* trigonal Pt3TeSSe4 in P3m1, +2% biaxial strain in the (0001) plane: HSE06+D3(BJ) volume 19 Å³ per atom
* In3GaSb4 in R-3m: DFT (PBEsol) volume 26 Å³ per atom
* rhombohedral GaSiP in R3m: TM computed E_g^dir 1.436 eV
* cubic Ba2ZrTiO6 in Fm-3m: hybrid DFT (HSE06) volume 14 Å³ per atom
* hexagonal Zn4Pt2GaSi in P-6m2: vdW-DF-cx average DOS within approximately ±0.2 eV of the Fermi level 0.167 states/eV per atom
* tetragonal CoNi5Al2 in I4/mmm: MEAM (force field) shear sound speed (polycrystalline) 3.580 km/s, elastic Debye temperature θ_D 527.2 K
* MgHgZnSe3 in P3m1: MACE-MPA-0 (machine-learned potential) lowest q = 0 optical phonon frequency ν_opt (minus sign if imaginary) 28.99 1/cm
* tetragonal YNbO4 in I41/a: r2SCANh computed band gap 5.3 eV; vs measured: YNbO4 (monoclinic fergusonite, C2/c): band gap = 4.55 eV (powder, UV-vis diffuse reflectance)
* tetragonal MgCoGa in I4mm, on the lattice of MgRuGa: optB88-vdW net spin moment 0.2 μB per atom
* SiP in C2/m, +3% uniaxial strain along [010]: PET-MAD-S 1.6+D3(BJ) (machine-learned potential) volume 20 Å³ per atom; vs measured: unstrained SiP (Cmc21): volume = 20.64 Å³/atom (293 K, diffraction)
* AlP in P42/mnm, -1.5% uniaxial strain along [001]: DFT (r2SCAN) volume 21 Å³ per atom
* monoclinic AlGaTe3 in Cc, +2% biaxial strain in the (100) plane: DFT (r2SCAN) lowest q = 0 optical phonon frequency ν_opt (minus sign if imaginary) 36.16 1/cm
* cubic TiAgZn2 in Fm-3m: PBEsol+DMFT largest long-lived d-shell local moment in the paramagnetic state 0.431 μ_B, largest instantaneous d-shell magnetic moment 1.862 μ_B, quasiparticle mass renormalisation 1.343
* Mg3Hf3NiPd5 in Cmm2: PET-MAD-S 1.6 (machine-learned potential) (remark: without LO-TO splitting) maximum zone-center phonon frequency (no LO-TO splitting) 263 1/cm
* VNbWC3 in I4mm, +1.5% uniaxial strain along [100], other dimensions held: PET-MAD-S 1.6 (machine-learned potential) (remark: without LO-TO splitting) maximum zone-center phonon frequency (no LO-TO splitting) 724 1/cm
* orthorhombic Sc2Zn4AlGa3 in C222: hybrid DFT (HSE06) average DOS within approximately ±0.2 eV of the Fermi level 0.193 states/eV per atom
* elpasolite CLYC: DFT (LDA) computed E_g^dir 4.710 eV; vs measured: band gap = 7.5 eV (estimate from optical spectroscopy)
* orthorhombic BaSrCoPdN in Imma: PBEsol+DMFT largest long-lived d-shell local moment in the paramagnetic state 1.622 μ_B, largest instantaneous d-shell magnetic moment 1.987 μ_B
* monoclinic Zn5Se3STe in Cm: DFT (PBEsol) ΔE_f -0.6 eV per atom
* NaSrP in P4/nmm: hybrid DFT (HSE06) computed E_g^dir 0.869 eV
* trigonal In2Al4Sb3As3 in P3m1: N12 volume 27 Å³ per atom
* CaPbSO6 in P312: DFT (PBEsol) computed band gap 1.6 eV
* tetragonal TiTaSi in I4/mmm: r2SCAN+SOC average DOS within approximately ±0.4 eV of the Fermi level 0.560 states/eV per atom
* tetragonal Pd5GeSi4 in P4/mmm: PET-MAD-S 1.6 (machine-learned potential) ΔE_f -0.2 eV per atom
* trigonal Ga6N2PAs3 in P3m1: DFT (PBEsol) Hill shear modulus 41.38 GPa, Young's modulus (Voigt–Reuss–Hill average) 107.1 GPa, elastic stiffness constant C11 135.4 GPa, elastic stiffness constant C12 65.87 GPa, elastic stiffness constant C13 48.09 GPa, elastic stiffness constant C33 189.2 GPa
* tetragonal ScSi2TaO8 in I-4: hybrid DFT (HSE06) computed band gap 5.2 eV
* monoclinic LaInSe3 in P21/m: PET-OMAD-S (machine-learned potential) (remark: without LO-TO splitting) maximum zone-center phonon frequency (no LO-TO splitting) 178 1/cm
* CO2 in R-3c, at 1 GPa: optB88-vdW computed band gap 6.6 eV
* rhombohedral Sc3S2 in R-3m, -1.2% uniaxial strain along [0001]: HISS average DOS within approximately ±0.2 eV of the Fermi level 0.534 states/eV per atom
* KInCl3 in R3, -0.5% biaxial strain in the (0001) plane: hybrid DFT (HSE06) computed E_g^dir 3.372 eV
* triclinic CsHgBiBr3Cl3 in P1, on the lattice of RbHgBiBr3Cl3: DFT (PBEsol) computed band gap 2.6 eV
* trigonal Sn2As2STe4 in P-3m1: rVV10 Hill shear modulus 25.42 GPa, Young's modulus (Voigt–Reuss–Hill average) 63.31 GPa, elastic stiffness constant C11 83.87 GPa, elastic stiffness constant C12 22.32 GPa, elastic stiffness constant C13 29.06 GPa